First-principles data

HSE06 run on La₂Ir₂Ni (No. 71), (001) in-plane biaxial strain of +4.5%, no out-of-plane cell relaxation (remark: without LO-TO splitting) finished: highest optical phonon frequency at Γ = 187 cm⁻¹
PBEsol run on MgAs₂ (No. 98) (remark: without LO-TO splitting) finished: highest optical phonon frequency at Γ = 295 cm⁻¹
PBEsol run on Al8NP7 (P-4m2), at 1.5 GPa (remark: without LO-TO splitting) finished: highest optical phonon frequency at Γ = 552 cm⁻¹
r2SCAN run on Co₃GeAl₂ (No. 123) (remark: without LO-TO splitting) finished: highest optical phonon frequency at Γ = 384 cm⁻¹
rev-vdW-DF2 run on TaB (tantalum monoboride) (No. 63) (remark: without LO-TO splitting) finished: highest optical phonon frequency at Γ = 578 cm⁻¹
PET-MAD-S 1.6+D3(BJ) (machine-learned potential) run on Mg2SeTe (R-3m) (remark: without LO-TO splitting) finished: highest optical phonon frequency at Γ = 317 cm⁻¹
PET-OMAD-S (machine-learned potential) run on Pb₂CaAsBr₂Cl (No. 123) (remark: without LO-TO splitting) finished: highest optical phonon frequency at Γ = 152 cm⁻¹
HSE06 run on NbPt (No. 51), applied [010]–[001] shear of +5.4% (remark: without LO-TO splitting) finished: highest optical phonon frequency at Γ = 210 cm⁻¹
HSE06 run on TiVC (No. 11) (remark: without LO-TO splitting) finished: highest optical phonon frequency at Γ = 715 cm⁻¹
r2SCAN run on triclinic copper(II) tungstate (remark: not the ground state; without LO-TO splitting) finished: highest optical phonon frequency at Γ = 897 cm⁻¹ [lab value: highest zone-centre phonon = 905.9 cm⁻¹ (single crystal, Raman scattering)]
PET-OMat-S (machine-learned potential) run on LaScCu₂ (No. 123), keeping the LaScZn₂ lattice (remark: without LO-TO splitting) finished: highest optical phonon frequency at Γ = 161 cm⁻¹
GFN1-xTB (tight binding) run on In₄As₃Sb (No. 160) (remark: without LO-TO splitting) finished: highest optical phonon frequency at Γ = 228 cm⁻¹
PBEsol run on HfSn₂SiO₈ (No. 35) (remark: without LO-TO splitting) finished: highest optical phonon frequency at Γ = 805 cm⁻¹
MACE-MPA-0 (machine-learned potential) run on ZrAgNi4 (F-43m) (remark: without LO-TO splitting) finished: highest optical phonon frequency at Γ = 301 cm⁻¹
PBEsol run on Cu2HgGeS2Te2 (C2) (remark: without LO-TO splitting) finished: highest optical phonon frequency at Γ = 331 cm⁻¹
PBEsol run on RhCu₄Al₅ (No. 83) (remark: without LO-TO splitting) finished: highest optical phonon frequency at Γ = 370 cm⁻¹